At the HSE06 hybrid DFT level, ordered ZnSnSb₀.₅P₁.₅ [C2] shows a calculated Eg^dir of 1.05 eV.

At the r2SCAN meta-GGA level, rhombohedral BiAlO₃ shows a calculated Eg^dir of 3.53 eV.

According to HSE06 hybrid DFT, hexagonal Li₂O₂ [P6₃/mmc] has a calculated Eg^dir of 4.69 eV, a density ρ of 2.38 g/cm³ and an energy above the convex hull of competing phases of -5 meV per atom. When Li2O2 (P63/mmc) is measured, the optical gap is 3.0 eV (powder, 295 K, UV/Vis diffuse reflectance) and the density is 2.26 g/cm³.

According to HSE06 hybrid DFT, Ba3Mo2O9 [C2/c] has a calculated Eg^dir of 4.10 eV, a bandgap calculated with spin–orbit coupling (SOC) of 4.10 eV, a density ρ of 6.03 g/cm³ and an energy above the convex hull of competing phases of 33 meV per atom.

According to r2SCAN+U, Mn1 Na2 O6 Te1 [R3] has a calculated Eg^dir of 2.67 eV.

According to r2SCAN meta-GGA, As1 Bi1 O1 Sr4 [I4mm] has a calculated Eg^dir of 1.51 eV.

According to HSE06+D3, ScInSe3 [Cmc21] has a calculated Eg^dir of 1.81 eV, a density ρ of 5.43 g/cm³ and an energy above the convex hull of competing phases of 56 meV per atom.

According to HSE06 hybrid DFT, Ge2MoO5 [P21/c] has a calculated Eg^dir of 2.50 eV.